Simulation summary

[hybrid DFT (HSE06)] CuZnO2 (P21/m): calculated E_gap = 0.00 eV
[r2SCAN+D4] CdZnO2 (P3m1), -1% biaxial strain in the (0001) plane: calculated E_gap = 0.00 eV
[DFT (PBEsol)] Mo4AlS8 (F-43m), at 4.5 GPa: calculated E_gap = 0.00 eV
[HSE06@PBE] CaSeO4 (P6222), on the lattice of CaSO4: calculated E_gap = 6.18 eV
[GW (G0W0 from PBE)] cubic ZrO2 (Fm-3m): calculated E_gap = 4.77 eV [lab value: band gap 5.8 eV (cubic fluorite, indirect)]
[LDA (VWN)] Li4AuCuSb2 (R3m), +3% biaxial strain in the (0001) plane: calculated E_gap = 0.00 eV
[rev-vdW-DF2] AuBiS2 (P3m1): calculated E_gap = 0.00 eV
[GW (G0W0 from PBE)] InF3 (Pm-3m), on the lattice of ScF3: calculated E_gap = 8.35 eV [lab value: unstrained InF3 (R-3c): band gap 8.2 eV]
[GLLB-SC] Rb2CaHfSe4 (C2/m), +3.6% uniaxial strain along [100], other dimensions held: calculated E_gap = 2.13 eV
[r2SCAN+D3(BJ)] NbSTe (P-6m2), +2.4% shear strain between [1-100] and [0001]: calculated E_gap = 0.00 eV
[PBE0] ordered In0.25Ga0.25Al0.5P (P3m1), +1.5% biaxial strain in the (0001) plane: calculated E_gap = 2.44 eV
[HSEsol] Cu2H2OS (Pm), -1.6% biaxial strain in the (001) plane: calculated E_gap = 1.34 eV
[GW (G0W0 from PBE)] Sn2Ge2SSe3 (Pm), +5.4% shear strain between [010] and [001]: calculated E_gap = 0.85 eV
[DFT (PBE)] ScB3N4 (Imm2): calculated E_gap = 0.00 eV
[GW (G0W0 from PBE)] CHfSiO6 (P1): calculated E_gap = 7.32 eV
[DFT (PBEsol)] SrZrZn4Sb4 (P2/m), +3% biaxial strain in the (001) plane, other dimensions held: calculated E_gap = 0.00 eV
[r2SCAN+D3(BJ)] SiC (P63/mmc): calculated E_gap = 0.00 eV [lab value: SiC (6H): band gap 3.03 eV (indirect; same value listed for 0 K and room temperature)]
[HSE06@PBE] Ge2Y2Te5 (P-3m1), +3% biaxial strain in the (0001) plane, other dimensions held: calculated E_gap = 1.24 eV
[DFT (PBE)] AuCuO2 (R-3m): calculated E_gap = 0.00 eV
[hybrid DFT (HSE06)] zinc-blende GaN: calculated E_gap = 2.86 eV [lab value: band gap 3.3 eV (cubic)]
[r2SCAN+rVV10] Li4CuCoO4 (P2/m): calculated E_gap = 0.00 eV
[DFT (r2SCAN)] PbSn (I-4m2), at 1 GPa: calculated E_gap = 0.00 eV
[DFT (LDA)] ZrTaC2 (P4/mmm), -1.6% biaxial strain in the (001) plane: calculated E_gap = 0.00 eV
[DFT (PBE)] ordered In0.25Ga0.5Al0.25As (Cm): calculated E_gap = 0.62 eV
[HSEsol] ordered CuIn0.5Ga0.5O2 (P-3m1), at 3 GPa: calculated E_gap = 1.91 eV
[DFT (LDA)] CuGaI4 (I-4), +0.75% biaxial strain in the (001) plane: calculated E_gap = 1.63 eV
[LAK] ScTaO4 (P21/c), -3.6% biaxial strain in the (001) plane: calculated E_gap = 4.58 eV
[DFT (PBE)] PtAl5 (P4/mmm): calculated E_gap = 0.00 eV
[hybrid DFT (HSE06)] ordered YTa0.5Nb0.5O4 (P2): calculated E_gap = 5.10 eV
[DFT (PBEsol)] InAl4GaN6 (P3m1): calculated E_gap = 1.43 eV
[HSE06@PBE] Li2Ba2Mg2O5 (P-3m1): calculated E_gap = 3.28 eV
[DFT (PBE)] L12 LuAl3 (Pm-3m), +1% biaxial strain in the (001) plane: calculated E_gap = 0.00 eV [lab value: unstrained LuAl3 (Pm-3m): band gap 0 eV (a metal, no gap)]